[HISS+SOC] CuSe2Cl (P2_1/c), two-dimensional (2D) nanosheet, 3 layers: calculated direct gap Eg,dir = 2.050 eV, directional harmonic mean hole mass ⟨1/mh*⟩⁻¹ = 1.372 m_e; vs experimental value: bulk CuSe2Cl (P21/c): band gap = 1.45 eV
[DFT-PBEsol] Al6Cu2RuW (Amm2): elastic-constant Debye temperature TD = 391.7 K
[vdW-DF-C09] Sn2Zn3Au2 (P6_3/mmc), neutral antisite gold on the zinc sublattice (Au_Zn) (11-fold site), 42-atom cell: density of states within about 0.4 eV of the Fermi energy = 0.318 states/eV per atom
[DFT-HSE06] NbHf2CN2(110) surface (I4mm), 9.0 Å film (remark: doubtful: it includes the strain energy of another functional's geometry): surface energy per unit area = 1.56 J m-2
[DFT-HSE06] LT-PtTiGe, substitutional calcium on the titanium site (Ca_Ti), 1 in 8: calculated largest Eg near the Fermi energy = 1.232 eV, calculated gap between the highest occupied and lowest unoccupied levels = 0.000 eV
[DFT-PBEsol] beta-niobium subcarbide, substitutional tungsten on the niobium site (W_Nb), 1 in 18: substitutional energy = 0.37 eV
[r2SCAN+rVV10] GeO (germanium(II) oxide) (Imm2), two-dimensional (2D) nanosheet, 2 layers: energy of cleavage = 0.12 J m-2
[DFT-r2SCAN] CuAl2-type In2Ag, substitutional molybdenum on the indium site (Mo_In), 1 in 16: spin polarisation near the Fermi level = -3.57 %
[AM05] Cd3MgS2Se2(11-20) surface (R3m), 8.4 Å film: calculated band-gap energy = 1.97 eV
[DFT-HSE06] π-phase Al9FeMg3Si5, substitutional copper on the aluminum site (Cu_Al) (3-fold site), 1 in 18: density of states within about 0.4 eV of the Fermi energy = 0.173 states/eV per atom
[DFT-HSE06] HfSnGe2O8 (Cmmm), (100) surface, 9.7 Å film: calculated band-gap energy = 2.46 eV
[HISS] RbFr2Sb(0001) surface (P6_3/mmc), 12.0 Å film (remark: doubtful: this k-mesh is coarse for a metal): electron affinity χ = 1.50 eV
[DFT-HSE06] In2Ir2La(100) surface (I4/mmm), 6.4 Å film (remark: doubtful: it includes the strain energy of another functional's geometry): surface energy per unit area = 1.16 J m-2
[DFT-r2SCAN] AlV3Nb2 (R-3m), neutral niobium monovacancy (v_Nb), 24-atom cell: density of states within about 0.4 eV of the Fermi energy = 1.024 states/eV per atom
[HISS] SnFe8 (I4/mmm): density of states within about 0.2 eV of the Fermi energy = 0.334 states/eV per atom, spin polarisation near the Fermi level = -37.71 %, highest spin moment of any atom = 2.970 Bohr magnetons
[DFT-r2SCAN] Ta2NbCo9 (R-3m), (0001) surface, 18.5 Å film (remark: doubtful): work function = 5.03 eV
[r2SCAN+rVV10] CoTiSr4O8 (Cmmm), neutral oxygen monovacancy (V_O) (next to 1 Co), 28-atom cell (remark: doubtful: the run may have ended in a false, metastable or unconverged electronic or spin state): net spin magnetisation per cell = 8 Bohr magnetons, highest spin moment of any atom = 2.980 Bohr magnetons
[DFT-r2SCAN] Ba2Ag2CoO2Se2 (I4/mmm), (100) surface, 8.1 Å film (remark: doubtful: the cell isn't fully relaxed): net magnetic moment μ = 0.29 μB per atom
[DFT-r2SCAN] wolframite-type MgMoO4 (P2/c), Ca substituting for Mg, 1 in 4: substitutional energy = -0.59 eV
[DFT-r2SCAN] Fe7Mn (P4/mmm) (remark: doubtful: the cells may be in different spin or electronic states, so their differences needn't come from the stated change): density of states within about 0.4 eV of the Fermi energy = 0.630 states/eV per atom, spin polarisation near the Fermi level = -13.93 %, highest spin moment of any atom = 2.781 Bohr magnetons
[DFT-PBEsol] Ru2MoTi3(101) surface (P4/mmm), 11.6 Å film: work function = 3.86 eV
[DFT-HSE06] Zn3CuSr(100) surface (Cmcm), 12.0 Å film (remark: doubtful: it includes the strain energy of another functional's geometry): surface energy per unit area = 0.79 J m-2
[DFT-r2SCAN] NbTiZr2N4 (P4mm), substitutional chlorine on the nitrogen site (Cl_N) (next to 4 Nb, 1 Ti and 1 Zr), 1 in 16: density of states within about 0.4 eV of the Fermi energy = 0.407 states/eV per atom
[DFT-r2SCAN] LaCO(010) surface (C2/m), 4.0 Å film: electron affinity χ = 1.17 eV
[DFT-r2SCAN] Ti4SbN2S (P-6m2), neutral N vacancy, 32-atom cell, from the pure elements: formation energy E_f = 4.26 eV
[DFT-HSE06] BiY2SbO8 (Cmmm): formation enthalpy = -2.18 eV atom⁻¹
[r2SCAN+rVV10] Ni2SrTeO6 (R3), neutral tellurium monovacancy (V_Te), 40-atom cell, from the pure elements (remark: doubtful: a label or description may not fit the structure that was computed): formation energy E_f = 5.34 eV
[WC] cubic spinel copper(II) chromite: density of states within about 0.4 eV of the Fermi energy = 0.540 states/eV per atom, spin polarisation near the Fermi level = 98.53 %, highest spin moment of any atom = 2.587 Bohr magnetons; vs experimental value: CuCr2O4 (Fddd): ordered moment = 2.61 μB (for Cr, 2 K, neutron powder diffraction)
[DFT-r2SCAN] In3B2PAs4 (Imm2), (100) surface, 3.8 Å film: mean NN distance = 2.222 angstrom, z_max − z_min of the slab's atomic positions = 5.008 angstrom, smallest interatomic separation = 1.863 angstrom
[OFR2] Ni3Pt2Fe3Mn2 (P4mm), substitutional gold on the nickel site (Au_Ni) (site 2 of 3), 16.7% Au (remark: not the ground state): density of states within about 0.4 eV of the Fermi energy = 0.800 states/eV per atom, spin polarisation near the Fermi level = -47.38 %, net spin magnetisation per cell = 37.28 Bohr magnetons, highest spin moment of any atom = 3.795 Bohr magnetons
[DFT-PBEsol] Rh5NiAl4 (P4/mmm), (110) surface, 6.3 Å film: work function = 4.87 eV
[SevenNet-l3i5 (machine-learned potential)] TlScGeBr6 (P312): formation enthalpy = -1.26 eV atom⁻¹